Compound  Space group  Case  Method  Remark  Result  observed
Ga3AlN3P  R3m, no. 160  -  MACE-MPA-0+D3(BJ) (machine-learned potential)  -  atomic volume 13 Å3/atom  -
InSiS3  P-31m, no. 162  -  HSE06+D3  -  atomic volume 22 Å3/atom  -
Cr2CN  Ama2, no. 40  -  r2SCAN meta-GGA  -  enthalpy of formation -0.2 eV atom⁻¹  -
Sc4BiTe3  Pmmm, no. 47  constrained to the Sc4BiSe3 lattice  vdW-DF3-opt1  -  average DOS within approximately ±0.2 eV of the Fermi level 0.546 states/eV per atom  -
ordered GeSe0.5Te0.5  Pmn21, no. 31  biaxially strained by +2.4% in the (010) plane, cell otherwise fixed  B1WC  -  calculated band gap Eg 1.3 eV  -
SnGe8Si3  P3m1, no. 156  -  SCAN  doubtful: it includes the strain energy of another functional's geometry  enthalpy of formation 0.1 eV atom⁻¹  -
Cs2Rb2AgAuP2  C2, no. 5  -  PBEsol+D3(BJ)  -  electron band mass 0.46 mₑ  -
TaNbMn  Imma  spins alternating (001) planes  DFT (PBEsol)  -  average DOS within approximately ±0.4 eV of the Fermi level 0.995 states/eV per atom; largest local magnetic moment (spin contribution) 0.791 Bohr magnetons; energy relative to the FM-initialized state -1.26 meV per Mn atom  -
aluminum monosulfide (AlS)  Cmcm, no. 63  constrained to the GaS lattice  HSE06+D3(BJ)  -  calculated minimum direct band gap 3.144 eV; harmonic mean of the directional hole effective masses 0.562 mₑ  -
AgSe  I4/m, no. 87  -  PET-OMAD-S (machine-learned potential)  -  atomic volume 24 Å3/atom  -
sodium titanium disulfide (NaTiS2)  P-3m1, no. 164  -  DFT (PBEsol)  -  atomic volume 18 Å3/atom  NaTiS2 (R-3m): volume = 17.87 Å³/atom (diffraction)
CsCuGeF6  P312  -  PET-MAD-S 1.6 (machine-learned potential)  -  enthalpy of formation -2.5 eV atom⁻¹  -
Ba7Sc3N2  I4/mmm  -  r2SCAN meta-GGA  -  enthalpy of formation 0.1 eV atom⁻¹  -
KRuO3  Pm-3m, no. 221  -  r2SCAN meta-GGA  -  bulk modulus B 193 GPa  -
V2SSe3  Pmn21  +1.5% biaxial strain in the (001) plane  PBEsol+DMFT  -  largest lasting magnetic moment of any d shell in the paramagnetic regime 0.760 Bohr magnetons; maximum equal-time d-shell moment 1.942 Bohr magnetons; quasiparticle mass enhancement 1/Z 1.708  -
FeCo2Ga4  I4/mmm, no. 139  -1.2% biaxial strain parallel to (001)  DFT (PBEsol)  -  cell length a 5.536 Å; mass per unit volume 8.483 g cm⁻³; nearest-neighbor distance averaged over all atoms 2.433 Å; shortest Ga–X distance (X in the first shell) 2.433 Å; maximum first-shell bond length around gallium 2.433 Å; perpendicular strain ε⊥ along the (001) normal 1.564 %  -